Computed values

rhombohedral MnPtBr6 [R-3, rhombohedral] / PBEsol+SOC (remark: not the ground state) / maximum local spin moment: 4.245 μB / largest magnitude of the atomic orbital moment μL: 0.029 μB
hexagonal Mo2Si [P-62m, hexagonal] / optB88-vdW / N(E) within ~0.2 eV of EF: 0.625 states/eV per atom
half-Heusler TiCoAs [F-43m], at 4 GPa / DFT-PBEsol (remark: without LO-TO splitting) / highest optical phonon frequency at Γ: 304 cm-1
rhombohedral Y3InO6 [R3, rhombohedral] / DFT (LDA) (remark: doubtful: it includes the strain energy of another functional's geometry) / energy of mixing ΔE_mix (reference states: In2O3 and Y2O3, both in space group R-3c): 17.26 meV/atom
tetragonal ZnHfN2 [I-42d, tetragonal] / mTASK / theoretical minimum direct band gap: 3.900 eV
Ga5P2Sb3 [R3m] / PBE0-1/3 / theoretical minimum direct band gap: 1.176 eV; vs experiment: GaP0.40Sb0.60 (alloy, zinc blende, F-43m): band gap = 1.04 eV (film, 300 K, spectroscopic ellipsometry)
cubic perovskite BaNbO3 [Pm-3m], at 5 GPa / DFT-r2SCAN / cell length a: 4.064 angstrom / density: 6.881 g/cm^3 / mean nearest-neighbour (NN) spacing: 2.201 angstrom / shortest O–X distance (X in the first shell): 2.032 angstrom / distance from O to its farthest first-shell neighbor: 2.032 angstrom / ΔV/V0: -2.528 %; vs experiment: BaNbO3 (perovskite, Pm-3m) at ambient pressure: a = 4.085 Å (first of two samples, powder diffraction)
orthorhombic MgZn5Te6 [Pmm2, orthorhombic] / PBEsol+D3 / average electron effective mass: 0.09 mₑ
monoclinic niobium dioxyfluoride [Cc, monoclinic] / r2SCAN+D3(BJ) / average volume per atom: 14.1 Å³/atom
tetragonal As2O2Se [I4/mmm, tetragonal] / optB88-vdW / ΔHf: -0.58 eV per atom
Rh4AgLi [Pmmm], +1.2% shear strain between [010] and [001] / DFT-PBEsol / N(E) within ~0.2 eV of EF: 1.180 states/eV per atom / E_strained − E_unstrained: 0.625 meV/atom / shear stress τ: 1.224 GPa
cubic ScZrW4 [F-43m, cubic], -1.5% biaxial strain in the (111) plane / r2SCAN+SOC / N(E) within ~0.2 eV of EF: 0.602 states/eV per atom / E_strained − E_unstrained: 9.699 meV/atom / mean biaxial stress (tension positive): -5.705 GPa
Fr3CsPt2H4 [Amm2] / r2SCAN+SOC / ΔHf: -0.33 eV per atom
cubic Ba2RuTlO6 [Fm-3m, cubic] / DFT-HSE06 (remark: not the ground state) / maximum local spin moment: 1.844 μB
monoclinic CdBiP [C2, monoclinic] / optB88-vdW / N(E) within ~0.2 eV of EF: 0.067 states/eV per atom
Cd3ZnS2Te2 [R3m] / DFT-r2SCAN / lowest optical phonon frequency at Γ (imaginary shown as negative): 25.11 cm-1 / average κL at 300 K: 4.329 W/m·K / in-plane (⊥ c) lattice thermal conductivity at 300 K: 5.018 W/m·K / κl,avg (300 K, no isotope scattering): 4.422 W/m·K
chalcopyrite copper gallium diselenide [I-42d, tetragonal], at 0.5 GPa / DFT-r2SCAN / K0: 72 GPa; vs experiment: CuGaSe2 (chalcopyrite, I-42d) at ambient pressure: bulk modulus = 71 GPa
rhombohedral Hf3Se5Te [R3, rhombohedral] / rVV10 (remark: doubtful: the gap is so narrow that the bands may be inverted) / harmonic mean of the directional hole effective masses: 0.234 mₑ
orthorhombic ordered Mg0.2Zn0.8S0.6Te0.4 [Imm2, orthorhombic] / DFT-PBEsol / ΔHf: -0.70 eV per atom
orthorhombic Y2MnFe3Al4C2 [Fmmm, orthorhombic] / DFT-r2SCAN / N(E) within ~0.4 eV of EF: 0.553 states/eV per atom / GH: 116.1 GPa / E_VRH: 280.0 GPa / ω_max(Γ) of the simulation cell: 707.4 cm-1 / energy of mixing ΔE_mix (reference states: YMn2Al2C and YFe2Al2C, both in space group P4/mmm): 21.82 meV/atom / isotropic Poisson ratio (VRH): 0.205
rhombohedral WSiC2 [R3m, rhombohedral] / PET-MAD-S 1.6 (machine-learned potential) / GH: 112.6 GPa / E_VRH: 291.6 GPa / elastic stiffness constant C11: 403.4 GPa / elastic stiffness constant C12: 137.5 GPa / elastic stiffness constant C13: 141.6 GPa / elastic stiffness constant C33: 496.7 GPa
tetragonal ordered Mg0.5Cd0.25Zn0.25S [P-42m, tetragonal] / PBEsol+U / average volume per atom: 22.2 Å³/atom
rhombohedral ordered LiHgP0.5Sb0.5 [R3m, rhombohedral], -1.5% uniaxial strain along [1-100] / DFT (LDA) / lowest optical phonon frequency at Γ (imaginary shown as negative): 24.98 cm-1
In3AlAs2Sb2 [Pmm2], +1% uniaxial strain along [010] / DFT-PBEsol / theoretical band gap: 0.00 eV